First-principles data

- NbTaLi2O6 [R-3], ε_[11-20] = +1.5%, uniaxial: MACE-MPA-0 (machine-learned potential) total energy per atom referenced to zero strain 1.680 meV atom⁻¹, applied uniaxial stress (σ > 0 for tension) 3.258 GPa
- Ga2SeS [P-6m2]: PBE+D4 heat of formation -0.62 eV per atom
- halite (NaCl), under 2 GPa pressure: GW (G₀W₀@PBE) calculated band-gap energy 8.40 eV; vs experiment: NaCl (NaCl structure, Fm-3m) at ambient pressure: band gap = 8.61 eV
- MnAg2SiO4 [P-3m1], biaxial ε∥ = +4.5%, (0001) plane: PBE+D3(BJ) calculated band-gap energy 0.00 eV
- Pb2SSe [P4/mmm]: DFT (LDA) (remark: doubtful: it includes the strain energy of another functional's geometry) relative total energy (Amm2 phase taken as zero) -39.95 meV atom⁻¹
- Ti4Ni3P8 [P-4m2]: DFT (r2SCAN) (remark: doubtful: it includes the strain energy of another functional's geometry) heat of formation -0.85 eV per atom
- NbTaN2 [C2/m], biaxial ε∥ = -1.5%, (001) plane: MACE-MPA-0 (machine-learned potential) V/N 10.6 A^3/atom
- CaF2-type CoSi2, biaxial ε∥ = +1%, (001) plane: PW91 V/N 13.1 A^3/atom; vs experiment: unstrained CoSi2 (Fm-3m): volume = 12.87 Å³/atom (diffraction)
- NiV2 [Fm-3m], under 3 GPa pressure: DFT-PBE V/N 14.3 A^3/atom
- NaLiAsPN4 [I-4], +1.5% uniaxial strain along [001]: GW (G₀W₀@PBE) calculated band-gap energy 5.59 eV
- orthorhombic perovskite PbBaO3, starting from the Imma phase: AM05 (remark: doubtful: it includes the strain energy of another functional's geometry) heat of formation -1.70 eV per atom
- LiCl [P63/mmc]: GW (G₀W₀@PBE) calculated band-gap energy 7.59 eV; vs experiment: LiCl (NaCl structure, Fm-3m): band gap = 9.5 eV (approximate value)
- AlN [Fm-3m], fixed TiN cell: DFT-PBEsol bulk elastic modulus 161 GPa; vs experiment: unstrained AlN (Fm-3m): bulk modulus = 295 GPa (powder, diamond anvil cell equation of state)
- Fe6NiO8 [P-1]: PBE+U highest spin moment of any atom 4.250 μB
- KFe2As2 [I4/mmm], -4.5% uniaxial strain along [110]: MACE-MPA-0 (machine-learned potential) V/N 19.6 A^3/atom
- Sn2GeSi5 [Cm], under uniaxial strain of +2% in the [100] direction, other dimensions fixed: DFT-PBE total energy per atom referenced to zero strain 3.825 meV atom⁻¹, applied uniaxial stress (σ > 0 for tension) 2.419 GPa
- WCoPb2O6 [C2/m]: PBE+U highest spin moment of any atom 2.740 μB
- MoZrTi2C4 [C2/m], biaxial ε∥ = +2.25%, (001) plane: DFT (r2SCAN) longest C–neighbour distance in the first coordination sphere 2.308 Å, strain perpendicular to the (001) plane -1.129 %
- InLaMgO4 [I4mm]: SevenNet-0 (machine-learned potential) heat of formation -2.32 eV per atom
- Ge2SSe, two-dimensional structure, +0.5% in-plane uniaxial strain perpendicular to the shortest lattice vector: DFT-PBE calculated smallest valence-to-conduction band gap at the same k-point 1.158 eV
- Al3Zn2Ni5 [P4/mmm]: DFT (r2SCAN) density of states N(E) averaged over approximately EF ± 0.2 eV 0.474 states/eV per atom
- M'-TaYO4 [P2/c]: PET-MAD-S 1.6+D3(BJ) (machine-learned potential) V/N 12.1 A^3/atom; vs experiment: volume = 12.22 Å³/atom (diffraction)
- CdInGaSe4 [P222]: DFT-PBEsol V/N 26.8 A^3/atom
- Ir6WNb [P-6m2], ε_[0001] = +2%, uniaxial: DFT-PBEsol density of states N(E) averaged over approximately EF ± 0.2 eV 0.471 states/eV per atom, total energy per atom referenced to zero strain 10.56 meV atom⁻¹, applied uniaxial stress (σ > 0 for tension) 11.84 GPa